First-principles data

Calculations on cubic perovskite RbUO3 with r²SCAN+U yield a density ρ of 7.57 g/cm³ and an energy relative to competing phases of -60 meV per atom.
Calculations on PbZr2SnO6 (R3m) with r²SCANh yield a formation enthalpy of -2.69 eV per atom.
With r2SCAN, we obtain for Li2Mg4Ni9P3 (R-3m) an atomic volume of 12.3 A^3/atom.
With PBE, we obtain for GdMoN2S (Cmcm) a maximum local magnetic moment of 6.83 μB, a net magnetization of 0.00 T, a Fermi-level spin polarization magnitude of 0.0 % and an energy by which FM order is favored over the best competing order of -4 meV per magnetic atom.
With HSE06, we obtain for beryllium tetrafluoroborate (C2) a computed energy gap of 10.56 eV.
With r²SCAN+rVV10, we obtain for SnBr3 (R-3) a formation enthalpy of -0.73 eV per atom.
Calculations on Ge4AsTe5 (C2/m) with r²SCAN+rVV10 yield a net magnetization of 0.00 μ_B/atom.
Calculations on MnFeS2 (P-42c) with r2SCAN yield an atomic volume of 20.1 A^3/atom.
With r2SCAN, we obtain for SrCaSn (Pnma) a density ρ of 3.90 g/cm³, an energy relative to competing phases of -48 meV per atom and a cohesive energy per atom of 3.19 eV per atom.
With r2SCAN, we obtain for Sr2GaOsO6 (I4/m) a net magnetization of 0.00 μ_B/atom.
Calculations on lithium metaniobate (Cm) with HSE06 yield a computed energy gap of 3.50 eV. Experimentally, LiNbO3 (R3c) has a band gap of 4.0 eV (approximate).
Calculations on Sr2MnO3F (P4/nmm) with r²SCAN+U+rVV10 yield an atomic volume of 13.6 A^3/atom.
Calculations on CaNi12B6 (R-3m) with r2SCAN yield a density ρ of 7.12 g/cm³, an energy relative to competing phases of -58 meV per atom, a cohesive energy per atom of 5.36 eV per atom and a D(E_F) of 0.45 per eV per atom.
With r2SCAN, we obtain for barium fluorozirconate (Fm-3m) an atomic volume of 24.6 A^3/atom. As measured, BaZrF6 (Cmme) has a volume of 15.02 Å³/atom (293 K, diffraction).
Calculations on La10Te9 (P4/m) with r²SCAN+rVV10 yield a computed energy gap of 0.00 eV.
Calculations on LaCu (Pm-3m) with r2SCAN yield a net magnetization of 0.00 μ_B/atom.
Calculations on TaV2N2 (P63/mmc) with r2SCAN yield a shear elastic modulus of 151 GPa and a modulus of elasticity of 370 GPa.
Calculations on Be3BN3 (P63/mmc) with HSE06 yield a computed direct band gap of 5.10 eV.
Calculations on NiBeGa2 (P4mm) with r2SCAN yield a net magnetization of 0.00 μ_B/atom.
Calculations on K3Cu3AuF12 (C2/c) with r2SCAN yield a density ρ of 4.34 g/cm³ and a cohesive energy per atom of 3.58 eV per atom.
With r2SCAN, we obtain for Ba3Cu2Mn4S8 (C2/m) a net magnetization of 0.00 μ_B/atom.
With HSE06, we obtain for Cs3LiPb4 (R3m) a computed direct band gap of 1.17 eV.
With r2SCAN, we obtain for Mn2Co4GaSi (P4/mmm) a maximum local magnetic moment of 3.15 μB, a net magnetization of 1.19 T, a Fermi-level spin polarization magnitude of 74 % and an energy by which FM order is favored over the best competing order of 143 meV per magnetic atom.
Calculations on LiCrTi2O6 (R3) with r2SCAN yield a shear elastic modulus of 97 GPa and a modulus of elasticity of 245 GPa.
Calculations on KCa9 (P4/mmm) with r2SCAN yield an atomic volume of 45.5 A^3/atom.
Calculations on Cs2Ca2BrCl5 (I4/mmm) with G0W0@r²SCAN (with r²SCAN's spin-orbit coupling added) yield a computed E_g^dir (G0W0+SOC) of 7.94 eV and a computed energy difference between the lowest direct and fundamental quasiparticle gaps (G₀W₀ including spin–orbit coupling) of 0.00 eV.
Calculations on Ni3O4 (C2/m) with r²SCAN+U yield a net magnetization of 0.57 μ_B/atom.
Calculations on GdPd6Bi (Fm-3m) with r2SCAN yield a density ρ of 12.08 g/cm³, an energy relative to competing phases of 25 meV per atom, a cohesive energy per atom of 4.38 eV per atom and a D(E_F) of 0.35 per eV per atom.
Calculations on NbNBr (Pmmn) with r²SCAN+rVV10 yield an atomic volume of 19.3 A^3/atom.
With r²SCAN+rVV10, we obtain for vanadium dioxide fluoride (P212121) a net magnetization of 0.00 μ_B/atom.
With r2SCAN, we obtain for NaBi(BO3)2 (R-3) an atomic volume of 11.4 A^3/atom.
With r2SCAN, we obtain for cubic antiperovskite Ca3AsN a computed direct band gap of 1.08 eV.